DFT results

Pd6MnO8 (space group Fm-3m), on the lattice of Ni6MnO8; PBE; magnetization M 0.18 μB/atom
hexagonal Laves phase ZrOs2, P = 3 GPa; r2SCAN; V/N 16.6 Å³/atom [experiment: ZrOs2 (P63/mmc) at ambient pressure: volume = 16.57 Å³/atom (diffraction)]
InGa2P3 (space group #8), under uniaxial strain of +2.25% in the [100] direction, other dimensions fixed; PBEsol; computed smallest valence-to-conduction band gap at the same k-point 0.927 eV
GaAl3As4 (space group Amm2), -2.4% biaxial strain in the (100) plane; PW91; computed E_gap 0.95 eV [experiment: unstrained Ga0.25Al0.75As (alloy, F-43m): band gap = 2.0 eV (300 K, indirect, Schottky barrier photoresponse)]
SiC (space group #38), +1% equibiaxial strain in (001); non-SCC DFTB (tight binding); total energy per atom referenced to zero strain 2.766 meV per atom; half-trace of the in-plane stress tensor (compression negative) 3.837 GPa
RbF (space group F-43m); PBEsol; average high-frequency dielectric constant 1.842; polarization-averaged long-wavelength refractive index 1.357; Δn (ne − no) 0.000 [experiment: RbF (NaCl type, Fm-3m): electronic permittivity = 1.9 (infrared reflectivity oscillator fit); RbF (cubic, Fm-3m): refractive index = 1.396 (at 589 nm)]
InB7P8 (space group Pmm2), at 1.5 GPa; r2SCAN+D3(BJ); a 3.252 Å; length of lattice vector b 6.908 Å; cell length c 11.66 Å; mass density 2.778 g cm⁻³; average nearest-neighbor distance 1.872 Å; shortest B–neighbor distance in the first coordination shell 1.766 Å
HgPbSSe (space group P3m1); PBEsol; formation enthalpy -0.25 eV atom⁻¹